Simulation summary

Q: What does LDA give for Pb$_{4}$CdSe$_{3}$Te$_{2}$ in R$\bar{3}$m?
A: The electron effective mass is 0.16 electron masses.

Task: estimate the PBEsol result for LaCdPS in R$\bar{3}$m (in the LaZnPS lattice).
Answer: bulk modulus 89 GPa

Task: estimate the PBE+U result for Sr2YCo3O8 in I4/mcm.
Answer: volume 12.3 Å³ per atom

Q: What does PBEsol+D3 give for C$_{10}$H$_{16}$N$_{2}$O$_{3}$Te$_{4}$ in C2/c?
A: The theoretical band gap is 1.71 eV.

Q: What does HISS give for KNbO3 in Pm-3m (+1% uniaxial strain along [001])?
A: The theoretical band gap is 3.50 eV.

Task: estimate the rSCAN result for Zr$_{2}$PtPdGa$_{2}$ in P$\bar{6}$m2.
Answer: density of states within about 0.2 eV of the Fermi level 0.538 states/eV per atom

Task: estimate the PBEsol result for CaCu5-type YCo$_{5}$ (+0.5% [11$\bar{2}$0] uniaxial strain).
Answer: lattice constant a 4.836 Å, lattice constant c 3.892 Å, density 8.052 g/cm³, mean distance to the nearest neighbour 2.460 Å, shortest distance from Co to its first shell of neighbours 2.390 Å and longest distance from Co to its first shell of neighbours 2.431 Å
As measured, unstrained YCo5 (P6/mmm) has a = 4.942, c = 3.976 Å (diffraction) and a density of 7.6 g/cm³ (X-ray density).

Q: What does r2SCAN give for KNaTl2Cl8 in I-4 (-3% uniaxial strain along [100], other dimensions held)?
A: The electron effective mass is 0.57 electron masses.

Task: estimate the r2SCAN result for BaReF$_{6}$ in R$\bar{3}$.
Answer: largest spin moment on one atom 2.422 μB

Q: What does PBEsol give for Sc$_{2}$CrCo$_{3}$ in R$\bar{3}$m?
A: The volume is 13.1 Å³ per atom.

Task: estimate the HSE06 result for KIrS2 in P63/mmc.
Answer: electron effective mass 0.40 electron masses

Q: What does EAM (force field) give for Mg$_{3}$WPd$_{12}$ in P4/mmm (12 GPa)?
A: The volume is 14.9 Å³ per atom.

Task: estimate the r2SCAN result for ZrNb$_{4}$Co in P4/mmm.
Answer: formation energy 0.12 eV per atom

Task: estimate the mTASK result for C9H3Br2NO2S in C2/c.
Answer: theoretical band gap 3.57 eV

Task: estimate the r²SCAN+rVV10 result for AgNSiO in Cmcm.
Answer: density 4.261 g/cm³, mean distance to the nearest neighbour 1.631 Å, lattice constant a 2.785 Å, lattice constant b 11.78 Å, lattice constant c 7.889 Å and mean distance from the Si site to its first shell of neighbours 1.632 Å

Q: What does r2SCAN give for BaSr$_{2}$Sc$_{2}$O$_{6}$ in I4/mmm?
A: The theoretical band gap is 2.35 eV.